Calculated properties

Task: estimate the DFT (PBE) result for CaInAs (space group No. 156).
Answer: G_VRH 20.40 GPa, Hill-averaged Young's modulus 51.43 GPa, stiffness matrix element C11 71.76 GPa, stiffness matrix element C12 23.14 GPa and stiffness matrix element C13 22.93 GPa

Q: What does MACE-MPA-0 (machine-learned potential) give for TaRuO4 (space group No. 14)?
A: The G_VRH is 91.00 GPa and the Hill-averaged Young's modulus is 243.4 GPa.

Q: What does PET-MAD-S 1.6 (machine-learned potential) give for Ba4P2FCl (space group No. 12)?
A: The G_VRH is 15.25 GPa, the Hill-averaged Young's modulus is 38.84 GPa, the VRH Poisson's ratio is 0.273, the vL (polycrystal) is 3.410 km s⁻¹, the transverse sound velocity vt of the polycrystalline aggregate is 1.904 km s⁻¹ and the elastic Debye temperature θD is 197.1 K.

Task: estimate the PET-OMat-S (machine-learned potential) result for CdCu2O3 (space group No. 119).
Answer: G_VRH 27.70 GPa, Hill-averaged Young's modulus 76.21 GPa, stiffness matrix element C11 215.2 GPa, stiffness matrix element C12 106.5 GPa, stiffness matrix element C13 97.73 GPa and stiffness matrix element C33 84.02 GPa

Task: estimate the PET-OMat-S (machine-learned potential) result for Cu.
Answer: G_VRH 48.92 GPa, Hill-averaged Young's modulus 132.0 GPa, stiffness matrix element C11 177.9 GPa, stiffness matrix element C12 128.9 GPa and stiffness matrix element C44 77.52 GPa
Measurements on it find a shear modulus of 48 GPa (bulk), a Young's modulus of 123 GPa (approximate value), a C11 of 167 GPa (fcc, 300 K, electromagnetic acoustic resonance), a C12 of 122 GPa (fcc) and a C44 of 75.4 GPa (fcc).

Q: What does CHGNet 0.3.0 (machine-learned potential) give for L12 PdCu3?
A: The G_VRH is 30.08 GPa, the Hill-averaged Young's modulus is 84.28 GPa, the stiffness matrix element C11 is 161.4 GPa, the stiffness matrix element C12 is 132.1 GPa, the stiffness matrix element C44 is 48.52 GPa and the VRH Poisson's ratio is 0.401.

Task: estimate the PET-MAD-S 1.6 (machine-learned potential) result for HfZrVN3 (space group No. 164) (P-3m1 configuration, 33% heteroatomic pairs).
Answer: G_VRH 137.2 GPa, Hill-averaged Young's modulus 344.5 GPa, max. Γ phonon freq. (computed cell) 594.9 cm⁻¹, ΔE relative to the P3m1 configuration 0.714 meV atom⁻¹, VRH Poisson's ratio 0.255 and vL (polycrystal) 6.715 km s⁻¹

Task: estimate the SevenNet-0 (machine-learned potential) result for Li2TaPO6 (space group R3).
Answer: G_VRH 110.5 GPa, Hill-averaged Young's modulus 273.4 GPa, stiffness matrix element C11 301.4 GPa, stiffness matrix element C12 72.77 GPa, stiffness matrix element C13 123.9 GPa and stiffness matrix element C33 330.2 GPa

Task: estimate the PET-OMat-S (machine-learned potential) result for TiCo6Ge4Si2 (space group No. 187).
Answer: G_VRH 105.4 GPa, Hill-averaged Young's modulus 264.4 GPa, stiffness matrix element C11 299.0 GPa, stiffness matrix element C12 94.14 GPa, stiffness matrix element C13 104.0 GPa and stiffness matrix element C33 435.2 GPa

Task: estimate the PET-MAD-S 1.6 (machine-learned potential) result for ordered W0.8Mo0.2N (space group No. 187).
Answer: G_VRH 125.5 GPa, Hill-averaged Young's modulus 334.4 GPa, stiffness matrix element C11 528.6 GPa, stiffness matrix element C12 203.4 GPa, stiffness matrix element C13 234.1 GPa and stiffness matrix element C33 608.7 GPa

Q: What does MACE-MPA-0 (machine-learned potential) give for Fe2RhPd3Ni2 (space group No. 47)?
A: The G_VRH is 82.18 GPa and the Hill-averaged Young's modulus is 213.8 GPa.

Q: What does SevenNet-0 (machine-learned potential) give for Mg3Cu5O8 (space group No. 6)?
A: The G_VRH is 19.18 GPa, the Hill-averaged Young's modulus is 54.49 GPa, the VRH Poisson's ratio is 0.420, the vL (polycrystal) is 5.553 km s⁻¹, the transverse sound velocity vt of the polycrystalline aggregate is 2.057 km s⁻¹ and the elastic Debye temperature θD is 304.7 K.

Q: What does DFT (PBE) give for YIn2N3 (space group No. 164)?
A: The G_VRH is 84.36 GPa, the Hill-averaged Young's modulus is 214.4 GPa, the stiffness matrix element C11 is 298.4 GPa, the stiffness matrix element C12 is 97.05 GPa and the stiffness matrix element C13 is 80.43 GPa.

Q: What does PET-MAD-S 1.6 (machine-learned potential) give for PdMg (space group No. 166)?
A: The G_VRH is 23.59 GPa, the Hill-averaged Young's modulus is 64.84 GPa, the energy relative to the CsCl-type phase is 205.9 meV atom⁻¹, the VRH Poisson's ratio is 0.374, the vL (polycrystal) is 4.203 km s⁻¹ and the transverse sound velocity vt of the polycrystalline aggregate is 1.883 km s⁻¹.

Task: estimate the PET-MAD-S 1.6 (machine-learned potential) result for InGaAlSb3 (space group No. 156).
Answer: G_VRH 24.23 GPa, Hill-averaged Young's modulus 61.89 GPa, stiffness matrix element C11 82.08 GPa, stiffness matrix element C12 29.73 GPa, stiffness matrix element C13 25.35 GPa and stiffness matrix element C33 91.73 GPa

Q: What does DFT-LDA give for MgGeN2 (space group No. 156)?
A: The G_VRH is 78.48 GPa, the Hill-averaged Young's modulus is 199.3 GPa, the stiffness matrix element C11 is 266.9 GPa, the stiffness matrix element C12 is 100.2 GPa, the stiffness matrix element C13 is 65.36 GPa and the stiffness matrix element C33 is 302.1 GPa.

Q: What does DFT-LDA give for SrCaSbI (space group Pmmm) (remark: doubtful)?
A: The G_VRH is 20.95 GPa, the Hill-averaged Young's modulus is 52.71 GPa, the VRH Poisson's ratio is 0.258, the vL (polycrystal) is 3.690 km s⁻¹, the transverse sound velocity vt of the polycrystalline aggregate is 2.108 km s⁻¹ and the elastic Debye temperature θD is 217.1 K.

Q: What does DFT (r2SCAN) give for ordered CdSe0.75Te0.25 (space group No. 25)?
A: The G_VRH is 14.98 GPa, the Hill-averaged Young's modulus is 40.75 GPa, the VRH Poisson's ratio is 0.360, the vL (polycrystal) is 3.515 km s⁻¹ and the transverse sound velocity vt of the polycrystalline aggregate is 1.643 km s⁻¹.

Task: estimate the DFT (PBEsol) result for BiAsO4 (space group No. 65) (remark: doubtful).
Answer: G_VRH 61.47 GPa, Hill-averaged Young's modulus 163.6 GPa, VRH Poisson's ratio 0.331, vL (polycrystal) 5.695 km s⁻¹, transverse sound velocity vt of the polycrystalline aggregate 2.862 km s⁻¹ and elastic Debye temperature θD 408.2 K

Task: estimate the PET-MAD-S 1.6 (machine-learned potential) result for perovskite KMgF3 (space group Pm-3m).
Answer: G_VRH 53.36 GPa, Hill-averaged Young's modulus 131.3 GPa, stiffness matrix element C11 157.7 GPa, stiffness matrix element C12 42.88 GPa, stiffness matrix element C44 50.82 GPa and VRH Poisson's ratio 0.230
Measurements on KMgF3 (Pm-3m) find a shear modulus of 48.9 GPa (298 K, ultrasonic pulse superposition), a C11 of 138.5 GPa (298 K, ultrasonic pulse superposition), a C12 of 44.1 GPa (298 K, ultrasonic pulse superposition), a C44 of 49.83 GPa and a Poisson's ratio of 0.234 (perovskite, single crystal, 298 K, Hill average of single-crystal constants, ultrasonic pulse).

Task: estimate the DFT (PBEsol) result for SnSiO4 (space group F-43m).
Answer: G_VRH 22.19 GPa, Hill-averaged Young's modulus 62.35 GPa, stiffness matrix element C11 124.3 GPa, stiffness matrix element C12 101.9 GPa and stiffness matrix element C44 34.97 GPa

Task: estimate the MACE-MPA-0 (machine-learned potential) result for Ca2GeO4 (space group No. 14).
Answer: G_VRH 34.40 GPa, Hill-averaged Young's modulus 88.79 GPa, VRH Poisson's ratio 0.290, vL (polycrystal) 5.815 km s⁻¹, transverse sound velocity vt of the polycrystalline aggregate 3.160 km s⁻¹ and elastic Debye temperature θD 426.3 K

Q: What does MACE-MPA-0 (machine-learned potential) give for K2Sb2TiS6 (space group No. 147)?
A: The G_VRH is 13.10 GPa, the Hill-averaged Young's modulus is 34.50 GPa, the stiffness matrix element C11 is 66.64 GPa, the stiffness matrix element C12 is 31.59 GPa, the stiffness matrix element C13 is 13.85 GPa and the stiffness matrix element C33 is 43.50 GPa.

Task: estimate the SevenNet-0 (machine-learned potential) result for Mn3S2Te (space group No. 156) (remark: not the ground state).
Answer: G_VRH 15.23 GPa, Hill-averaged Young's modulus 41.86 GPa, stiffness matrix element C11 78.66 GPa, stiffness matrix element C12 45.89 GPa, stiffness matrix element C13 42.29 GPa and stiffness matrix element C33 80.27 GPa